First-principles data

HfMn3Li8 (P3m1) by MACE-MPA-0 (machine-learned potential) (remark: not the ground state; without LO-TO splitting) → highest zone-center phonon 516 cm-1
PbMn2Cl6 (P-31m), -2% axial strain in the [0001] direction by DFT-PBEsol → electron effective mass 1.28 m_e
Hf5WZn2 (I4/mmm) by DFT-PBEsol (remark: doubtful: it relaxed to a cell whose proportions differ from the given one's by over 8%) → formation energy -0.04 eV/atom
ordered GeS0.25Te0.75 (R3m) by DFT-r2SCAN → volume 26.5 Å³/atom
ScPbIO6 (P312), in the GaPbIO6 lattice by DFT-r2SCAN → shear modulus (Hill average) 37.35 GPa, Young's modulus (Hill average) 102.0 GPa, elastic constant C11 220.7 GPa, elastic constant C12 147.1 GPa, elastic constant C13 85.87 GPa
K2H4CoS2O10 (P-1) by DFT-PBEsol → onset of strong absorption (10 per μm) 6.277 eV, reflectance at 589 nm 7.258 %, refractive index at 589 nm 1.738, extinction coefficient at 589 nm 0.006, refractive index at 193 nm 1.858, extinction coefficient at 193 nm 0.169
MoP2 (Pa-3) by DFT-HSE06 → formation energy 0.12 eV/atom
HfTa4CN4 (R3m) by DFT-r2SCAN → formation energy -1.15 eV/atom
SrSi4O9 (P-6c2), in the BaSi4O9 lattice by DFT-r2SCAN → bulk modulus 129 GPa
Ti2Nb2IrCu (P4/mmm) by DFT-HSE06 → calculated band gap 0.00 eV
Cd3MgS3Se (P4/mmm) by PET-MAD-S 1.6 (machine-learned potential) → lowest optical phonon at the zone centre (negative if imaginary) 54.33 cm⁻¹
Cr2Mo5 (C2/m) by DFT-r2SCAN → volume 14.5 Å³/atom
ordered Ba0.8Ca0.2Te (R-3m) by PET-OMat-S (machine-learned potential) (remark: without LO-TO splitting) → highest zone-center phonon 175 cm-1
carbon ditelluride (CTe2) (Pbcn) by BEEF-vdW (remark: doubtful) → hole mass (harmonic mean over directions) 0.780 m_e
silicon(IV) oxide (SiO2) (P6_222) by DFT-PBEsol → energy relative to the I41/amd structure -10.63 meV/atom
Sc4Mn2Fe2Si3Ge (Pm), (010)-plane biaxial strain: +3%, cell clamped out of plane by DFT-HSE06 → magnetic moment 1.11 μB/atom
AuAlTiSe4 (I-4) by DFT-HSE06 → calculated smallest direct gap 2.078 eV, median energy of the optical transitions 4.464 eV
LaNiAl (P-62m), (0001) plane strained biaxially by +0.8% by DFT-r2SCAN → calculated band gap 0.00 eV [experiment: unstrained LaNiAl (phase not stated): band gap 0 eV (a metal, no gap)]
Cd2Pb2SeTe3 (Amm2) by DFT-r2SCAN → density 5.801 g/cm³, mean distance to the nearest neighbour 2.847 Å, lattice constant a 4.820 Å, lattice constant b 9.311 Å, lattice constant c 14.04 Å, mean distance from the Pb site to its 4 nearest neighbours 3.094 Å
Ni3AuInBi (P-6m2) by DFT-r2SCAN → volume 16.5 Å³/atom
KLaSn2O6 (P4/mmm), -1.2% axial strain in the [100] direction by DFT-r2SCAN (remark: doubtful) → hole mass (harmonic mean over directions) 2.491 m_e
HfVAl2N2 (Amm2) by DFT-PBEsol → formation energy -0.61 eV/atom
IrAsTe (Pmn2_1) by WC (remark: doubtful: it includes the strain energy of another functional's geometry) → formation energy -0.42 eV/atom
Cu4InGaAl2S8 (Amm2), -2% axial strain in the [100] direction by DFT-r2SCAN → electron effective mass 0.23 m_e
Pt6In8Si (R-3) by DFT-HSE06 → volume 19.4 Å³/atom
NaHgS (C2/m) by DFT-PBEsol → lowest optical phonon at the zone centre (negative if imaginary) 47.91 cm⁻¹, mean electronic relative permittivity 5.861, long-wavelength refractive index (mean over directions) 2.421
Hf3Ta4N7 (C2/m) by MACE-MPA-0 (machine-learned potential) → volume 11.3 Å³/atom
RhSbS (Pmn2_1) by DFT-PBEsol → bulk modulus 136 GPa
Cr5B3 (I4/mcm) by SCAN+rVV10 → volume 8.9 Å³/atom [experiment: volume 9.18 Å³/atom (diffraction)]
K2HgSiTe4 (P4/nbm), P-42m chemical order, 100% hetero-pairs by DFT-HSE06 → calculated band gap 1.44 eV
Hf5C4N (Immm) by DFT-PBEsol → volume 12.1 Å³/atom
Mg2Zn3SSe4 (R3m) by DFT-HSE06 → volume 23.7 Å³/atom